Computed values

MoB (I41/amd), at 6 GPa
functional: r2SCAN
volume: 10.1 Å³ per atom
measured: MoB (I41/amd) at ambient pressure: volume 10.23 Å³/atom (diffraction)

C₅H₅NO₃ (Pnma, orthorhombic), at 1 GPa
functional: rVV10
volume: 9.1 Å³ per atom
measured: C5H5NO3 (Pnma) at ambient pressure: volume 10.29 Å³/atom (293 K, diffraction)

L12 Fe₃Ga, +2% uniaxial strain along [110]
functional: PBEsol
volume: 11.7 Å³ per atom
measured: unstrained Fe3Ga (Pm-3m): volume 12.45 Å³/atom (diffraction)

Ta₄HfW₅ (P4/mmm, tetragonal)
functional: PBEsol
volume: 16.8 Å³ per atom

MoTiSiC3 (P3m1)
functional: MS-PBEl
volume: 12.2 Å³ per atom

α-BeI₂
functional: r2SCAN+D3(BJ)
volume: 34.5 Å³ per atom
measured: volume 34.29 Å³/atom (diffraction)

IrAsF6 (R-3)
functional: PBEsol
volume: 13.4 Å³ per atom

EuRh₂ (Fd3̄m, cubic)
functional: MACE-MPA-0 (machine-learned potential)
volume: 18.7 Å³ per atom
measured: volume 17.73 Å³/atom (diffraction)

MgCo₂Cd (P4/mmm, tetragonal)
functional: PBEsol
remark: not the ground state
volume: 14.1 Å³ per atom

Cu₆Sn (R3̄m, rhombohedral)
functional: PBEsol
volume: 12.9 Å³ per atom

YAgTeSe (P2/m, monoclinic)
functional: SCAN+rVV10
volume: 26.3 Å³ per atom

LaSn2BiO6 (R-3), +0.5% uniaxial strain along [11-20]
functional: r2SCAN
volume: 16.7 Å³ per atom

Nb₂Zr₂CN₃ (R3̄m, rhombohedral)
functional: LAK
volume: 11.9 Å³ per atom

LiLu₂NbO₆ (P2₁/c, monoclinic), +1.6% biaxial strain in the (010) plane
functional: r2SCAN+SOC
volume: 11.8 Å³ per atom

Au₃Cu (Pm3̄m, cubic), +1% biaxial strain in the (110) plane
functional: r2SCAN
volume: 16.3 Å³ per atom
measured: unstrained Au3Cu (Pm-3m): volume 15.58 Å³/atom (diffraction)

SrNiRuGe₂ (I4̄m2, tetragonal), -1.6% biaxial strain in the (100) plane
functional: r2SCAN
volume: 18.2 Å³ per atom